trigonal GaSiO3 (space group P-31m, No. 162), (11-20)-oriented surface, film 4.7 angstroms in thickness | WC (remark: doubtful: the cells may differ in a second way, such as a distortion that only some of them made, so their differences needn't come from the stated change) | electron affinity (EA): 3.64 eV
tetragonal Tl2SeBr6 (space group I4/m, No. 87), neutral thallium vacancy, simulation box of 36 atoms | r2SCAN+rVV10 | calculated maximum gap around the Fermi energy: 1.851 eV | calculated E_gap (HOMO-LUMO): 0.000 eV
tetragonal ZnCu2I4 (space group I-42m, No. 121), neutral iodine vacancy, supercell size: 35 atoms, reference: pure elements | GGA-PBEsol | E_form: 3.26 eV
orthorhombic Mg2Sr3Ba3 (space group Immm, No. 71) | HSE | calculated electronic band gap: 0.00 eV
tetradymite (Bi2Te2S) (space group R-3m), Se substituting for Te, 1 in 14 | r2SCAN+D3(BJ) | calculated maximum gap around the Fermi energy: 0.605 eV | calculated E_gap (HOMO-LUMO): 0.605 eV [lab value: undoped Bi2Te2S (R-3m): band gap = 0.22 eV (polycrystal, from the Seebeck coefficient against temperature)]
ScBiO3 (space group Pnma), (001) surface, 11.1 Å film | r²SCAN | calculated electronic band gap: 2.54 eV
rhombohedral Co6Ru (space group R-3, No. 148), (10-11)-oriented surface, film 8.3 angstroms in thickness | GAM (remark: doubtful: it includes the strain energy of another functional's geometry) | surface energy γ: 2.68 J/m²
cubic SrBaNaO6I (space group F-43m, No. 216) | DFT-LDA | bulk modulus B: 102 GPa